Simulation summary

W₃Ti (Fm3̄m) by PBEsol + spin-orbit coupling -> plasma energy 7.3 eV, root mean square Fermi speed 0.62 ×10⁶ m/s, coupling weighted logarithmic mean phonon energy 19 meV, coupling weighted root mean square phonon energy 22 meV, lambda times mean square phonon energy 170 meV², phonon energy below which half of lambda lies 19 meV
BaNbF7 (P21/m), electrons by r2SCAN + spin-orbit coupling (remark: The electrons are so heavy that they may hop rather than move in bands, which the calculation assumes) -> Seebeck coefficient at 300 K (doping 1e+18 per cm³) -796 μV/K, Seebeck coefficient at 300 K (doping 1e+19 per cm³) -597 μV/K, Seebeck coefficient at 300 K (doping 1e+20 per cm³) -399 μV/K, Seebeck coefficient at 300 K (doping 1e+21 per cm³) -199 μV/K
Tl₃AsS₄ fangite, temperature: 300 K by r2SCAN+rVV10 -> lattice thermal conductivity (a) 0.35 W/(m K), lattice thermal conductivity (b) 0.30 W/(m K), lattice thermal conductivity (c) 0.29 W/(m K)
CuRbC₂ (P4₂/mmc) by DFT-r2SCAN (remark: without LO-TO splitting) -> highest zone-center phonon 1992 cm⁻¹; vs measured: highest zone-centre phonon = 1949 cm⁻¹ (powder, FT-Raman)
strontium selenogallate (Cccm), conduction electrons by r2SCAN + spin-orbit coupling -> Seebeck coefficient at 900 K (doping 1e+18 per cm³) -529 μV/K, Seebeck coefficient at 900 K (doping 1e+19 per cm³) -335 μV/K, Seebeck coefficient at 900 K (doping 1e+20 per cm³) -169 μV/K, Seebeck coefficient at 900 K (doping 1e+21 per cm³) -74 μV/K
Ba10MnRu4O20 (I4/mmm) by r2SCAN+U -> mean phonon frequency (Ba) 109 cm-1, mean phonon frequency (Mn) 281 cm-1, mean phonon frequency (Ru) 237 cm-1, mean phonon frequency (O) 336 cm-1
In₄As₃P (P4̄3m), hole transport by HSE06 + spin-orbit coupling -> Seebeck coefficient at 900 K (doping 1e+18 per cm³) 202 μV/K, Seebeck coefficient at 900 K (doping 1e+19 per cm³) 424 μV/K, Seebeck coefficient at 900 K (doping 1e+20 per cm³) 246 μV/K, Seebeck coefficient at 900 K (doping 1e+21 per cm³) 108 μV/K
TaTi₃N₄ (Pm3̄m) by PBEsol + spin-orbit coupling -> phonon-limited resistivity at 300 K 19.0 μΩ cm